{"formula": "natisite-type VLi2SiO5", "xc": "r2SCANh", "remark": "the magnetic order is undecided", "largest atomic moment [μB]": 0.71, "magnetisation [T]": 0.00, "lead of parallel spins over the best other order [meV per magnetic atom]": -1, "lab value": "ordered moment = 0.63 μB (for V, at 1.44 K, by neutron diffraction, on a powder)"}
{"formula": "RuMnCaGe2", "sg": "No. 119", "xc": "r²SCAN", "largest atomic moment [μB]": 3.37, "magnetisation [T]": 0.40, "size of the spin polarisation at Fermi level [%]": 22, "lead of parallel spins over the best other order [meV per magnetic atom]": 28}
{"formula": "Pt4Ni3", "sg": "No. 146", "xc": "r²SCAN", "largest atomic moment [μB]": 1.01, "magnetisation [T]": 0.51, "size of the spin polarisation at Fermi level [%]": 63, "lead of parallel spins over the best other order [meV per magnetic atom]": 82}
{"formula": "Bi25FeO39", "sg": "P1", "xc": "r2SCAN+U", "remark": "the magnetic order is undecided", "largest atomic moment [μB]": 3.76, "magnetisation [T]": 0.05, "lead of parallel spins over the best other order [meV per magnetic atom]": 0.0}
{"formula": "Na2FeCl4", "sg": "Pbam", "xc": "r2SCAN+U+rVV10", "largest atomic moment [μB]": 3.60, "magnetisation [T]": 0.00, "lead of parallel spins over the best other order [meV per magnetic atom]": -1}
{"formula": "ordered Mn3Sn0.125Si0.875O4F2", "sg": "No. 8", "xc": "r2SCAN+U", "largest atomic moment [μB]": 4.23, "magnetisation [T]": 0.00, "lead of parallel spins over the best other order [meV per magnetic atom]": -23}
{"formula": "CrIn3O6", "sg": "No. 206", "xc": "r²SCAN", "largest atomic moment [μB]": 2.49, "magnetisation [T]": 0.00, "lead of parallel spins over the best other order [meV per magnetic atom]": -3}
{"formula": "V4CaO9", "sg": "No. 85", "xc": "r²SCAN", "largest atomic moment [μB]": 0.68, "magnetisation [T]": 0.00, "lead of parallel spins over the best other order [meV per magnetic atom]": -6}